First-principles data

| Formula | Space group | Method | Remark | Result | expt. |
|---|---|---|---|---|---|
| uranium tetraboride | P4/mbm, No. 127 | HSE06+D3 | in its own antiferromagnetic order | total magnetic moment per atom 0.00 μB/atom | - |
| europium orthovanadate | I4_1/amd, No. 141 | BEEF-vdW | - | E_form -2.71 eV/atom | - |
| K2EuSiSe5 | P21/c | PBEsol | - | calculated minimum direct energy gap 0.26 eV | band gap = 2.0 eV (monoclinic) |
| Tl2Hg3Se4 | C2/c, No. 15 | HSE06 | - | atomic volume 31.2 Å^3/atom | volume = 27.26 Å³/atom (293 K, diffraction) |